Task: estimate the r²SCAN result for tetragonal GaRu4Sc5 [#123].
Answer: density 6.872 g/cm³, mean distance to the nearest neighbour 2.755 Å, lattice constant a 3.236 Å, lattice constant c 16.12 Å and mean distance from the Ru site to its 8 nearest neighbours 2.774 Å

Task: estimate the rVV10 result for OsTe2Br12 [C2/m].
Answer: density of states within about 0.4 eV of the Fermi level 0.300 states/eV per atom, spin polarisation near the Fermi level -74.80 % and largest spin moment on one atom 1.224 μB

Task: estimate the HSEsol result for tetragonal Ni8Ir [#139].
Answer: volume 11.2 Å³/atom

Task: estimate the r²SCAN result for orthorhombic Pd2V [#71] (+1% isotropic strain within the (010) plane).
Answer: volume 14.2 Å³/atom
When unstrained Pd2V (Immm) is measured, the volume is 14.18 Å³/atom (diffraction).

Q: What does GGA-PBEsol give for trigonal ordered Ba1.5Ca0.5PbO4 [#164]?
A: The volume is 18.2 Å³/atom.

Q: What does r²SCAN give for orthorhombic Al5GaIr6 [#65]?
A: The density of states within about 0.4 eV of the Fermi level is 0.330 states/eV per atom.

Task: estimate the DFT-LDA result for rhombohedral manganese(III) sulfide [#167] (P = 6 GPa).
Answer: magnetic moment 0.00 μB/atom

Q: What does SevenNet-l3i5 (machine-learned potential) give for Cd3Zn4Te7 [Cm]?
A: The lowest optical phonon at the zone centre (negative if imaginary) is 30.82 cm⁻¹.

Task: estimate the PET-OMat-S (machine-learned potential) result for hexagonal In4AuPd7 [#187].
Answer: formation energy -0.44 eV/atom

Q: What does HSE06+D3 give for C6H14Cl4CoP2 [P21/c]?
A: The magnetic moment is 0.11 μB/atom.

Q: What does Stillinger-Weber (force field) give for monoclinic ordered Cd0.75Zn0.25S0.5Te0.5 [#6]?
A: The shear modulus (Hill average) is 29.34 GPa, the Young's modulus (Hill average) is 75.18 GPa, the Poisson's ratio (Hill average) is 0.281, the longitudinal speed of sound in a polycrystal is 4.235 km/s, the transverse speed of sound in a polycrystal is 2.336 km/s and the elastic Debye temperature is 255.6 K.

Q: What does GGA-PBEsol give for MgGeO3 [R3] (-3.6% biaxial strain in the (0001) plane, other dimensions held)?
A: The electron effective mass is 0.35 m_e.

Q: What does rev-vdW-DF2 give for trigonal VHf2Se3Te3 [#156]?
A: The volume is 25.7 Å³/atom.

Q: What does PET-OMat-S (machine-learned potential) give for triclinic Tl2LaAcTe3Se [#1]?
A: The bulk modulus is 25 GPa.

Q: What does mBJ give for hexagonal Hf2N2Se [#194] (-1.6% isotropic strain within the (0001) plane)?
A: The hole mass (harmonic mean over directions) is 0.578 m_e.

Q: What does DFT-LDA give for cubic VCa6SO7 [#216]?
A: The spin polarisation near the Fermi level is 95.33 % and the largest spin moment on one atom is 0.792 μB.

Q: What does SG4 give for tetragonal Pd2Ge [#129] (-2.4% isotropic strain within the (001) plane)?
A: The density of states within about 0.2 eV of the Fermi level is 0.176 states/eV per atom, the energy relative to the unstrained cell is 15.87 meV/atom and the mean in-plane stress, positive in tension is -7.326 GPa.

Q: What does EAM (force field) give for tetragonal AlPt2Ti [#123] (remark: doubtful: it relaxed to a cell whose proportions differ from the given one's by over 8%)?
A: The lowest optical phonon at the zone centre (negative if imaginary) is 63.64 cm⁻¹.

Q: What does mBJ give for monoclinic HfGeN2O [#9] (-0.5% isotropic strain within the (001) plane) (remark: doubtful)?
A: The electron effective mass is 2.09 m_e.

Q: What does HSE give for trigonal Sn2CaS3 [#164]?
A: The calculated smallest direct gap is 0.893 eV, the shear modulus (Hill average) is 34.06 GPa, the Young's modulus (Hill average) is 85.77 GPa, the elastic constant C11 is 100.3 GPa, the elastic constant C12 is 32.30 GPa and the elastic constant C13 is 43.61 GPa.

Task: estimate the PET-OMat-S (machine-learned potential) result for monoclinic VNb2Ta3As3P3 [#5] (ε_[001] = +3%, uniaxial).
Answer: energy relative to the unstrained cell 12.44 meV/atom and uniaxial stress, positive in tension 7.754 GPa

Q: What does r²SCAN give for CaRhSe3 [Cmcm]?
A: The density of states within about 0.2 eV of the Fermi level is 0.502 states/eV per atom.

Task: estimate the r²SCAN result for monoclinic TiCdSi2O7 [#5] (using the CdZrSi2O7 cell parameters).
Answer: calculated band gap 2.96 eV

Q: What does r²SCAN give for AgAlSe2O8 [C2/m] (at 6 GPa) (remark: doubtful)?
A: The hole mass (harmonic mean over directions) is 2.145 m_e.